Simulation summary

r2SCAN run on silver gallium selenide (AgGaSe2) [I-42d] (remark: a coarse k-mesh leaves it low) finished: electronic permittivity = 7.4 [experiment: electronic permittivity = 6.8 (chalcopyrite)]
r2SCAN run on silicon carbide (SiC) [F-43m] (remark: a coarse k-mesh leaves it low) finished: electronic permittivity = 6.5 [experiment: electronic permittivity = 6.48 (zincblende)]
r2SCAN run on ordered Al0.5In0.5P [P-4m2] (remark: a coarse k-mesh leaves it low) finished: electronic permittivity = 8.2
r2SCAN run on strontium titanate (SrTiO3) [Pm-3m] (remark: a coarse k-mesh leaves it low) finished: electronic permittivity = 5.6 [experiment: electronic permittivity = 6.2 (from n squared)]
HSE06 run on tin telluride (SnTe) [Fm-3m] (remark: a coarse k-mesh leaves it low) finished: electronic permittivity = 29.1 [experiment: electronic permittivity = 45]
r2SCAN run on GaSb [F-43m] (remark: a coarse k-mesh leaves it low) finished: electronic permittivity = 13.8 [experiment: electronic permittivity = 14.44 (zincblende, 4 K, infrared reflectivity)]
HSE06 run on zinc tin antimonide (ZnSnSb2) [I-42d] (remark: a coarse k-mesh leaves it low) finished: electronic permittivity = 11.8
r2SCAN run on zinc tin arsenide (ZnSnAs2) [I-42d] (remark: a coarse k-mesh leaves it low) finished: electronic permittivity = 12.3 [experiment: electronic permittivity = 13 (in the basal plane)]
r2SCAN run on barium stannate (BaSnO3) [Pm-3m] (remark: a coarse k-mesh leaves it low) finished: electronic permittivity = 4.3 [experiment: electronic permittivity = 3.3 (single crystal, 298 K, flux-grown)]
r2SCAN run on ordered In0.5Ga0.5As [P-4m2] (remark: a coarse k-mesh leaves it low) finished: electronic permittivity = 11.9
r2SCAN run on copper indium telluride (CuInTe2) [I-42d] (remark: a coarse k-mesh leaves it low) finished: electronic permittivity = 10.6 [experiment: electronic permittivity = 9.2 (298 K)]
r2SCAN run on zinc selenide (ZnSe) [F-43m] (remark: a coarse k-mesh leaves it low) finished: electronic permittivity = 6.3 [experiment: electronic permittivity = 5.9]